Aurivillius-phase SrBi2Ta2O9 [Cmc21] was studied in G0W0@r²SCAN (with r²SCAN's spin-orbit coupling added), where its calculated G0W0+SOC direct band gap equals 4.22 eV and its calculated energy difference between the lowest direct and fundamental quasiparticle gaps (G₀W₀ including spin–orbit coupling) equals 0.06 eV.
intermetallic V9Mn8Fe2 [R3] was studied in r²SCAN, where its net magnetic moment μ equals 0.30 μ_B/atom.
Sm3Sc2Pt3 [P63/mcm] was studied in r²SCAN (remark: 4f moments left out), where its net magnetic moment μ equals 0.00 μ_B/atom.
H2O8Sb2Sn [C2/m] (scheme: MBD-FI, parts: layers) was studied in HSE06+MBD-FI (on r²SCAN+rVV10's structures), where its E_exf (HSE06+MBD-FI) equals 51.5 meV/Å².
Within r²SCAN, PdBi3 [R-3m] (no spin) is found to have a density ρ of 10.42 g cm⁻³, an E_coh of 2.85 eV per atom and a Fermi-level density of states of 0.344 per eV per atom.
Within r²SCAN, the (001) surface of OsSbP [P21/c] is found to have a surface energy γ of 1.34 J m-2.
intermetallic Ir8Pt2Be3Ga7(115) [P4mm] was studied in r²SCAN, where its surface energy γ equals 1.63 J m-2.
Hf6Na2P3Te6 [P-31m] was studied in r²SCAN+rVV10, where its density ρ equals 7.85 g cm⁻³, its energy above the lowest-energy combination of other phases equals -24 meV/atom, its E_coh equals 5.21 eV per atom and its Fermi-level density of states equals 0.27 per eV per atom.
Within r²SCAN, NbW10Mo3As [P4/nmm] is found to have a density ρ of 15.87 g cm⁻³, an energy above the lowest-energy combination of other phases of 60 meV/atom, an E_coh of 7.11 eV per atom and a Fermi-level density of states of 0.42 per eV per atom.
Within r²SCAN+rVV10, Sc2O2Te [C2/c] is found to have a calculated energy band gap of 1.25 eV.
Within r²SCAN, GdO28ScSi8Y6 [P1] is found to have a volume per atom of 12.7 A^3/atom.
HfTi2Hg2C2 [R-3m] was studied in r²SCAN, where its mean specific surface energy of the Wulff polyhedron equals 1.27 J m-2, its relative area of the most exposed facet family in the Wulff construction equals 36 %, its flatness of the Wulff polyhedron equals 1.72, its elongation of the equilibrium crystal shape equals 1, its sphericity of the equilibrium crystal shape equals 0.83 and its energy of formation for a particle 5 nanometres in size equals -0.543 eV per atom.
N32Si21Ti3 [P-6] was studied in HSE, where its formation energy per atom equals -1.18 eV per atom.
Within DD-r²SCANH with spin-orbit coupling, WMoO6 [P21/c] is found to have a calculated energy band gap of 3.26 eV.
Within HSEsol, Ag7As16BeCaIn23Se16 [P1] is found to have a volume per atom of 27.2 A^3/atom.
In the lab, Bi2O3 (alpha, monoclinic, P21/c) shows a bulk modulus of 85.4 GPa (powder, 300 K, high-pressure synchrotron XRD). the bismuth oxide Bi2O3 [C2] was studied in r²SCAN, where its K0 equals 34 GPa.
CoO12Rb2Te3 [C2/m] was studied in r²SCAN+U, where its K0 equals 58 GPa.
intermetallic CoSn2(100) [I4/mcm] was studied in r²SCAN, where its surface energy γ equals 0.83 J m-2.
intermetallic VFe2Zn [Fm-3m] was studied in r²SCAN, where its calculated energy band gap equals 0.00 eV.
As measured, Lu5Si4 (phase not stated) has a density of 8.658 g/cm³ (X-ray). the lutetium silicide Lu5Si4 [Pnma] was studied in r²SCAN, where its density ρ equals 8.63 g cm⁻³, its energy above the lowest-energy combination of other phases equals 27 meV/atom, its E_coh equals 5.26 eV per atom and its Fermi-level density of states equals 0.76 per eV per atom.
Within r²SCAN, the lithium barium scandium silicide LiBa2ScSi2 [P-4m2] is found to have a volume per atom of 28.2 A^3/atom.
Within HSEsol, LaCu16Ga8Al7Te32 [P-4] is found to have a formation energy per atom of -0.46 eV per atom.
Within r²SCAN, intermetallic FePd [P4/mmm] is found to have a K0 of 173 GPa.
the calcium gallium tin oxide Ca3Ga2Sn3O12 [I41/acd] was studied in HSE, where its calculated energy band gap equals 3.94 eV.
Within RPBE, AsGeNi2 [P-6m2] (slab: large) (remark: −0.66 eV on another face) is found to have a difference in energy of adsorption (H minus O) at the GGA-RPBE level of -0.97 eV.
MgNiAl6Nb2V6O32 [R3] was studied in HSE, where its calculated energy gap including spin-orbit interaction equals 2.46 eV.
Within r²SCAN+rVV10, the (100) surface of Mg3Rh2Cu2CdSb4 [Pm] is found to have a surface energy γ of 1.03 J m-2.
Ag2O5Si2 [I4/mcm] was studied in r²SCAN, where its mean specific surface energy of the Wulff polyhedron equals 0.76 J m-2, its relative area of the most exposed facet family in the Wulff construction equals 52 %, its flatness of the Wulff polyhedron equals 1, its elongation of the equilibrium crystal shape equals 1.53, its sphericity of the equilibrium crystal shape equals 0.90 and its energy of formation for a particle 5 nanometres in size equals -1.908 eV per atom.
Au2BaSe4Si [I222] was studied in r²SCAN+rVV10, where its net magnetic moment μ equals 0.00 μ_B/atom.
Within r²SCAN, the scandium vanadium oxide ScV2O4 [P31] is found to have a formation energy per atom of -2.90 eV per atom.
Within r²SCAN, Tl2Ge4O9 [P63/m] is found to have a density ρ of 6.64 g cm⁻³, an energy above the lowest-energy combination of other phases of 18 meV/atom and an E_coh of 4.63 eV per atom.
Rh5CuIn4Ga2 [Pmmn] was studied in HSE, where its calculated energy band gap equals 0.00 eV.